Simulation summary

wolframite-type ScTaO4 (space group P2/c) by DFT-PBE -> E_form -3.24 eV per atom
AuAlCl4 (space group C2/m, No. 12), at a pressure of 2 GPa by PBE+D3(BJ) -> calculated Eg^dir 1.921 eV
GaAlO3 (space group R-3) by SevenNet-l3i5 (machine-learned potential) -> bulk modulus B 212 GPa
NbWS4 (space group P-6m2, No. 187) by PBE+D3(BJ) -> cell volume per atom 18.0 Å³ per atom
wurtzite zinc telluride by GW (G0W0@PBE) -> calculated Eg^dir 1.950 eV; vs measured: ZnTe (P63mc): band gap 2.3 eV (nanostructure, micro-photoluminescence of single nanowires at room temperature)
HfSe2 (space group P63/mmc) by DFT (LDA) -> bulk modulus B 46 GPa
Fe2Co2PtNi (space group P4mm, No. 99), +2.4% (001) biaxial strain by SevenNet-0 (machine-learned potential) -> cell volume per atom 12.2 Å³ per atom
ordered Nb0.5Ta0.5 (space group R-3m, No. 166) by DFT-PBEsol -> cell volume per atom 18.0 Å³ per atom
zinc-blende ZnS (space group F-43m), -1% biaxial strain in the (001) plane by Stillinger-Weber (force field) -> cell volume per atom 19.6 Å³ per atom; vs measured: unstrained ZnS (F-43m): volume 20.51 Å³/atom (diffraction)
Mg3BiPAs2 (space group P-6m2, No. 187), at a pressure of 1.5 GPa by DFT-PBEsol -> minimum optical phonon frequency ω_min at the Γ point (imaginary modes negative) -38.84 1/cm
rutile cobalt difluoride, +0.8% (001) biaxial strain by DFT (LDA) -> cell volume per atom 10.8 Å³ per atom; vs measured: unstrained CoF2 (P42/mnm): volume 11.68 Å³/atom (293 K, diffraction)
PbMgSSe (space group P3m1, No. 156) by DFT-PBE -> cell volume per atom 31.3 Å³ per atom
BaFe2P2O8 (space group P-1, No. 2) by PBE+U -> length of lattice vector a 4.923 angstrom, unit-cell edge length b 4.940 angstrom, length of lattice vector c 8.426 angstrom
cubic terbium dihydride, -1.5% (111) biaxial strain by LDA (VWN) (remark: not the ground state) -> magnetization M 1.97 μB per atom
Si2GeO6 (space group C222), at 10 GPa by DFT-HSE06 -> calculated Eg^dir 6.799 eV
Pb3ZrTi2O9 (space group P4mm, No. 99), [110] axis strained uniaxially by +3% by DFT-PBE -> mean lateral strain ε_lat -2.554 %
CoCu3 (space group P4/mmm, No. 123) by DFT-PBEsol -> E_form 0.10 eV per atom
hcp copper (space group P6_3/mmc, No. 194) by DFT-PBEsol (remark: without LO-TO splitting) -> maximum zone-center phonon frequency (no LO-TO splitting) 261 1/cm
VCoSi2 (space group P4/mmm, No. 123) by DFT-PBEsol -> E_form -0.44 eV per atom
Hg3S2Se (space group P3m1, No. 156), at a pressure of 3 GPa by Stillinger-Weber (force field) -> second-order elastic constant C44 20.17 GPa, Poisson's ratio (Voigt–Reuss–Hill average) 0.359, longitudinal acoustic velocity (polycrystalline average) 3.500 km s⁻¹, polycrystalline transverse sound velocity 1.642 km s⁻¹, Debye temperature from elastic constants 188.4 K
Sb2Se5 (space group P21/c) by DFT-r2SCAN -> directionally averaged hole effective mass (harmonic mean) 1.287 m_0
H2CdO2 (space group P-3m1, No. 164), [0001] axis strained uniaxially by -1% by PBE+D3(BJ) -> static dielectric constant 8.1
LiCuInS3 (space group Imm2, No. 44) by DFT-PBE -> E_form -0.36 eV per atom
Al6PAs2Sb3 (space group Pm, No. 6) by RPBE -> directionally averaged hole effective mass (harmonic mean) 0.233 m_0